Calculated properties

TaRuIrCu (Pmmm, orthorhombic) by SevenNet-l3i5 (machine-learned potential) (remark: doubtful: it relaxed to a cell whose proportions differ from the given one's by over 8%) -> formation energy per atom -0.32 eV/atom
Ag<sub>2</sub>InGaTe<sub>4</sub> (I-42m, tetragonal) by GGA-PBEsol -> C44 21.52 GPa, ν<sub>VRH</sub> 0.353, longitudinal wave velocity of the polycrystalline aggregate 3.342 km s⁻¹, transverse acoustic velocity v<sub>T</sub> in polycrystalline form 1.593 km s⁻¹, Debye temperature derived from elastic moduli 169.1 K
Li2BiIO6 (Fm-3m) by HSE06 hybrid DFT (remark: doubtful: two programs disagree under PBEsol) -> computed bandgap 2.32 eV
Al3PAs2 (I-4m2), at 2 GPa by HSE06 hybrid DFT -> computed E<sub>g</sub>^dir 2.515 eV
cubic Sr2Si (Fm-3m) by HSEsol -> computed E<sub>g</sub>^dir 0.732 eV
ScNi2Pb (Fm-3m) by r²SCAN+rVV10 -> formation energy per atom -0.32 eV/atom
B<sub>7</sub>N<sub>5</sub>P<sub>2</sub> (I-4m2, tetragonal), under 10 GPa pressure by r2SCAN meta-GGA -> volumetric change -3.203 %
CsErTe<sub>2</sub> (R-3m, rhombohedral) by GGA-PBEsol (remark: not the ground state; doubtful) -> density of states within about 0.2 eV of the Fermi energy 1.683 states/eV per atom
Mo<sub>2</sub>PtNi (Pmm2, orthorhombic) by GGA-PBEsol -> bulk resistivity at room temperature 19.7 μΩ cm
LiO (P-6m2) by SCAN -> computed E<sub>g</sub>^dir 2.791 eV; vs observed: LiO (P63/mmc): optical gap 3.0 eV (powder, 295 K, UV/Vis diffuse reflectance)
LiAuS (Cmcm, orthorhombic) by GGA-PBEsol -> lowest q = 0 optical phonon frequency ν<sub>opt</sub> (minus sign if imaginary) 40.94 cm^-1, one-third of the trace of the high-frequency dielectric tensor 7.055, isotropically averaged refractive index n(λ → ∞) 2.656
ZrFe2Ga (Fm-3m) by GGA-PBEsol -> lowest q = 0 optical phonon frequency ν<sub>opt</sub> (minus sign if imaginary) 199.5 cm^-1
MgHg3Se3Te (Pmm2) by DFT-LDA -> formation energy per atom -0.40 eV/atom
RhPt5 (C2/m) by PET-OMat-S (machine-learned potential) -> formation energy per atom -0.01 eV/atom
TiSe (P63/mmc), +1% uniaxial strain along [0001] by r2SCAN meta-GGA -> lowest q = 0 optical phonon frequency ν<sub>opt</sub> (minus sign if imaginary) 168.5 cm^-1
Sr<sub>2</sub>IrH<sub>5</sub> (I4mm, tetragonal), +1.2% axial strain in the [001] direction by DFT-LDA -> volume per atom 13.2 Å3/atom
Y<sub>3</sub>Au<sub>2</sub>In (P4/mmm, tetragonal), +1% equibiaxial strain in (100) by PET-OMat-S (machine-learned potential) -> energy relative to the unstrained structure 1.508 meV/atom, mean in-plane stress σ<sub>∥</sub> (positive = tensile) 0.969 GPa
CaFe<sub>2</sub>I<sub>6</sub> (C2/m, monoclinic), at the lattice parameters of PbFe<sub>2</sub>I<sub>6</sub> by HSE06 hybrid DFT -> maximum atom-resolved spin moment 3.688 μ_B
MoTi<sub>5</sub>N<sub>6</sub> (P4/mmm, tetragonal) by GGA-PBEsol -> formation energy per atom -1.65 eV/atom
Ag<sub>2</sub>Ga<sub>2</sub>SeTe<sub>3</sub> (C2, monoclinic) by LAK -> direction-averaged hole mass m<sub>h</sub> (harmonic mean) 0.229 mₑ
Ca<sub>3</sub>AlO (Pm-3m, cubic) by SevenNet-0 (machine-learned potential) -> volume per atom 22.7 Å3/atom
Hg4Se3Te (Amm2) by DFT-LDA -> Hill-averaged shear modulus G<sub>H</sub> 14.14 GPa, modulus of elasticity (Hill average) 39.00 GPa, max. Γ phonon freq. (computed cell) 176.8 cm^-1, ν<sub>VRH</sub> 0.379, longitudinal wave velocity of the polycrystalline aggregate 2.976 km s⁻¹, transverse acoustic velocity v<sub>T</sub> in polycrystalline form 1.314 km s⁻¹
MgHgS<sub>2</sub> (R-3m, rhombohedral), under 4 GPa pressure by DD-RSH-CAM -> computed E<sub>g</sub>^dir 3.145 eV
Ta<sub>3</sub>NbW<sub>2</sub>C<sub>3</sub> (P3m1, trigonal) by GGA-PBEsol -> bulk modulus 285 GPa